DFT results

Crystal, Space group, System, Theory, Remark, Result, experimental value
RbK2InAs2, "Ibam, #72", temperature: 300, Boltzmann equation in r2SCAN+rVV10, -, "lattice thermal conductivity (κxx + κyy + κzz)/3 at 300 K (r2SCAN, BTE) 0.66 W/m-K; lowest principal lattice thermal conductivity at 300 K from the phonon Boltzmann equation with r2SCAN force constants 0.60 W/m-K; κL,max/κL,min at 300 K (r2SCAN, BTE) 1.17; mean fractional phonon linewidth ⟨Γ/ω⟩ at T = 300 K from vdW-corrected r²SCAN 4.7 %; off-diagonal share of the phonon thermal conductivity at 300 K (r2SCAN including dispersion interactions) 23 %", -
chalcopyrite CuGaTe2, I-42d, "temperature: 600, bands: hse06, carriers: electrons, doping: 19", phonons at Γ and the response to a field (r2SCAN), -, "relative permittivity εr (static, AMSET input) 13.5; effective polar optical phonon energy 25 meV", -
Mg4VO5, P-3m1, temperature: 300, "Boltzmann equation in PET-OMat, on a structure that the potential relaxed and DFT didn't", -, "mean phonon thermal conductivity κph at 300 K from the Peierls-Boltzmann equation with a learned interatomic potential 18.72 W/m-K; maximum directional lattice thermal conductivity κ_lat at T = 300 K (BTE with MLIP force constants) 20.86 W/m-K; lowest directional lattice thermal conductivity at 300 K from the Boltzmann transport equation with a machine-learning interatomic potential 14.44 W/m-K; κL anisotropy (max/min) at 300 K from the phonon BTE with an ML potential 1.45; average isotopically pure lattice thermal conductivity at 300 K (BTE, machine-learning potential) 19.94 W/m-K; mean relative phonon linewidth at 300 K (BTE, machine-learning potential) 1.15 %", -
V3C2H(01-18) surface, "R-3m, #166", -, PBEsol, -, surface energy γ 2.08 J m⁻², -
NH4Cl, P-43m, -, rev-vdW-DF2, -, atomic volume 9.3 Å³/atom, -
MoO3 (molybdic oxide), "P63, #173", -, HSEsol, -, computed smallest direct gap 3.95 eV; computed fundamental gap including spin–orbit effects 3.62 eV; density 5.03 g/cm^3; signed distance to the hull of all other phases (positive above) 68 meV per atom, "MoO3 (Pnma): band gap = 2.9 eV (direct); MoO3 (orthorhombic alpha-MoO3, Pnma): smallest direct gap = 3.2 eV (nanostructure, diffuse reflectance spectroscopy); MoO3 (orthorhombic, Pnma): density = 4.692 g/cm³"
Hf2CdC, "P63/mmc, #194", spin-orbit: if heavy, "the bands' velocities (r2SCAN, with PBEsol's spin-orbit correction)", -, unscreened plasma frequency ωp from the r²SCAN functional 4.39 eV, -
BaLa4Si3O13, "P-3, #147", -, r2SCAN, -, total magnetic moment per atom 0.00 μB/atom, -
Zr3AsS5, C2/m, -, r2SCAN+rVV10, -, density 4.09 g/cm^3; cohesive energy (E_coh) 5.60 eV per atom, -
SrAg2SiSe4, "I-42m, #121", -, r2SCAN, -, total magnetic moment per atom 0.00 μB/atom, -
Ti4MoN4, "I4/m, #87", -, r2SCAN, -, atomic volume 10.4 Å³/atom, -
Ba4LaO5, "I4, #79", -, isotropic Eliashberg theory in r2SCAN, -, superconducting Tc within the isotropic approximation to Eliashberg theory 0.0 K, -
Li4C4Sb, "P21/m, #11", -, PBEsol, -, density 2.84 g/cm^3; signed distance to the hull of all other phases (positive above) 54 meV per atom; electronic density of states at the Fermi level N(EF) 0.19 per eV per atom, -
Hf3TeSe5, "P31m, #157", -, r2SCAN+rVV10, -, total magnetic moment per atom 0.00 μB/atom, -
AgAuHg, "P3m1, #156", -, r2SCAN+rVV10, -, spin polarization of the current (negative for minority spin) 0.00 %; rms Fermi velocity 13.17 10⁵ m/s; lowest intraband plasma frequency over all polarization directions 7.56 eV; ρ × λ 11.4 10⁻¹⁶ Ω m²; ρ0λ along the optimal transport axis 11.3 10⁻¹⁶ Ω m²; resistivity–mean free path product along the least favorable axis 11.6 10⁻¹⁶ Ω m², -
KAg2SbS4(001) surface, "I-42m, #121", -, r2SCAN, -, surface energy γ 0.19 J m⁻², -
HgAs2(100) surface, "Pna21, #33", -, r2SCAN, -, surface energy γ 0.24 J m⁻², -
YNbO4 (yttrium orthoniobate), "P2/c, #13", -, r2SCAN, -, total magnetic moment per atom 0.00 μB/atom, -
ordered GeSe0.2S0.8, "R3m, #160", -, r2SCAN, -, enthalpy of formation -0.17 eV per atom, -
Li2In4Se4S, "P-3m1, #164", -, r2SCAN with independent particles and HSE06's gap, -, spread in the absorption edge across light polarizations 1.00 eV; independent-particle electronic dielectric constant 6.94; maximum theoretical power conversion efficiency (PCE) of a solar absorber layer 500 nm thick 16.2 %; absorption coefficient at 589 nm 3.83 per μm, -
YThN2, I41/amd, spin-orbit: if heavy, "the Boltzmann equation for a metal (on r2SCAN's electron-phonon coupling, with PBEsol's spin-orbit correction)", -, "r2SCAN electron-phonon resistivity at 300 K, SOC-corrected where applicable 14.29 μΩ cm; minimum over directions of the phonon-limited resistivity ρ at 300 K (r2SCAN, with SOC correction if any) 13.99 μΩ cm; resistivity along the most resistive direction divided by that along the least resistive (r²SCAN, any spin-orbit correction included) 1.07; electron mean free path λ at 300 K (r2SCAN, with any SOC correction) 9.6 nm; Drude relaxation time at 300 K 10.8 fs; r2SCAN square-wire resistivity ρ (w = 8 nm, T = 300 K, any SOC correction included) 27.7 μΩ cm", -
Hf3TaBe4Ge4, P-6m2, -, r2SCAN, -, atomic volume 14.3 Å³/atom, -
Mo3Te2Se4, "Cm, #8", -, "HSE06, on the structure from r2SCAN+rVV10", -, high-frequency dielectric constant (HSE06) 13.27, -
Rb7Na3Er4(IO3)F21, "R3m, #160", -, HSE06, 4f levels left out, computed smallest direct gap 6.57 eV, -
MnGe(BO3)2, "R-3, #148", -, r2SCAN+U, -, K0 168 GPa, -
WMo2Tc3Al, "P4/mmm, #123", -, PBEsol, -, K0 272 GPa, -
ordered Ge0.25Si0.75S2, "P-4, #81", temperature: 300, r2SCAN+rVV10, -, "phonon thermal conductivity κph in the direction where it is highest, from the Boltzmann equation with r2SCAN at 300 K 10.43 W/m-K; directionally averaged lattice thermal conductivity κl at 300 K for a monoisotopic composition (Peierls–Boltzmann equation, r2SCAN) 9.13 W/m-K; four-phonon contribution to the total scattering rate of heat-carrying phonons at 300 K (BTE, r2SCAN) 8.0 %; thermal-conductivity-weighted median phonon mean free path at 300 K from r2SCAN BTE calculations 55.7 nm; lattice thermal conductivity κa at 300 K from r2SCAN BTE calculations 8.22 W/m-K; component of the lattice thermal conductivity tensor along b at 300 K (DFT-r2SCAN, BTE) 8.22 W/m-K", -
MoAs2Te2, P3m1, -, r2SCAN+rVV10, -, density 6.44 g/cm^3; signed distance to the hull of all other phases (positive above) 9 meV per atom; cohesive energy (E_coh) 3.60 eV per atom, -
Zr6TeS17, "Pm, #6", start: r²SCAN, GW (G0W0 from r2SCAN), -, computed bandgap energy 0.93 eV, -
Al2TiO5 (aluminium titanate), "C2/c, #15", -, r2SCAN, -, density 4.03 g/cm^3; signed distance to the hull of all other phases (positive above) 56 meV per atom; cohesive energy (E_coh) 6.51 eV per atom, "Al2TiO5 (α, orthorhombic): density = 3.68 g/cm³"
Au3SbS3, "R3c, #161", "temperature: 600, bands: hse06, carriers: electrons, doping: 19", "AMSET without the carriers' screening of phonons (r2SCAN's bands fitted to HSE06's, with spin-orbit coupling)", -, electron mobility at 600 K (AMSET) 45 cm²/(V s); AMSET-calculated n-type mobility at 600 K along the axis with the second-highest mobility 39 cm²/(V s); relative contribution of polar optical phonons to electron scattering in the pure crystal at 600 K 91 %; Fröhlich scattering rate for electrons in the pristine material at 600 K 69.3 per ps; AMSET carrier mobility at an n-type doping level of 10¹⁹ cm⁻³ and T = 600 K 39 cm²/(V s); n-type electrical conductivity from AMSET at a carrier density of 10¹⁹ cm⁻³ and T = 600 K 62 S/cm, -
NiCo2Te4, C2/m, -, r2SCAN, -, maximum local magnetic moment 0.52 μB; volume magnetization μ0M 0.00 T; absolute spin polarisation at the Fermi level 0.00 %; ferromagnetic stabilization energy relative to the lowest competing magnetic order -7 meV per magnetic atom, -